Calculated properties

r2SCAN run on In₃P₂Sb (P3m1), +2% biaxial strain in the (0001) plane finished: strain energy per atom = 8.002 meV atom⁻¹, average in-plane stress (tensile positive) = 2.207 GPa
MACE-MPA-0 (machine-learned potential) run on GeO₈Si₂Zr (Cmm2) finished: lowest ω_opt(Γ) (< 0 if imaginary) = 93.45 cm^-1
PBE run on Ge₂N₈Si₃Sn (Pm), -1% uniaxial strain along [010] finished: longest Sn–X distance (X = first-shell neighbor) = 2.026 Å, mean transverse strain ε_trans = 0.163 %
PBE run on Ni3Al4 (C2/m), +2% uniaxial strain along [010] finished: density of states within about 0.2 eV of the Fermi energy = 0.502 states/eV per atom
HSE03 run on InN (F4̄3m) finished: theoretical minimum vertical band gap = 0.335 eV [lab value: band gap = 0.61 eV (zincblende, direct)]
MACE-MPA-0+D3(BJ) (machine-learned potential) run on ordered In₀.₇₅Ga₀.₂₅Se (P3m1), -1% uniaxial strain along [1-100] finished: strain energy per atom = 0.541 meV atom⁻¹, uniaxial tensile stress (negative in compression) = -0.597 GPa
mBJ run on GeO₂Pb (Cmc2₁) finished: theoretical band gap = 2.3 eV
PBE run on IrRh (P4/mmm), -1.5% biaxial strain in the (001) plane finished: a-axis length = 2.678 Å, c = 3.905 Å, D_calc = 17.50 g cm⁻³, mean distance to the closest neighbouring atom = 2.678 Å, d_min(Ir–first shell) = 2.678 Å, longest Ir–X distance (X = first-shell neighbor) = 2.720 Å
PBE run on MoReS₇SeV₂, free-standing 2D crystal, on the lattice of W2MoReSeS7 finished: largest local spin magnetic moment μ_spin = 0.793 Bohr magnetons
r2SCAN run on AlGa₂P₃ (C222), +3% biaxial strain in the (010) plane finished: theoretical minimum vertical band gap = 1.659 eV
MACE-MPA-0 (machine-learned potential) run on As₃B₃GaSb (R3m) finished: mean atomic volume = 17 Å³/atom
PBEsol run on YTaO4 (P21), +2% biaxial strain in the (001) plane, other dimensions held finished: effective mass of electrons = 1.40 m0
GLLB-SC run on HfPbS₃ (Pnma), -1.5% uniaxial strain along [010] finished: theoretical band gap = 2.6 eV
HSE06@PBE run on ordered Ge₀.₅Si₂.₅N₄ (I4̄), -1% biaxial strain in the (110) plane finished: theoretical band gap = 5.2 eV
PBEsol run on γ-N₄Si₃ finished: D_calc = 4.013 g cm⁻³, mean distance to the closest neighbouring atom = 1.806 Å, a-axis length = 7.744 Å, minimum Si–neighbor distance d_min = 1.776 Å [lab value: density = 4.03 g/cm³ (γ, spinel), a = 7.738 Å (cubic spinel (gamma), powder, quoted from earlier experiment)]
r2SCAN run on BiO₃Ru (R3c), +1.6% biaxial strain in the (0001) plane finished: density of states within about 0.2 eV of the Fermi energy = 0.650 states/eV per atom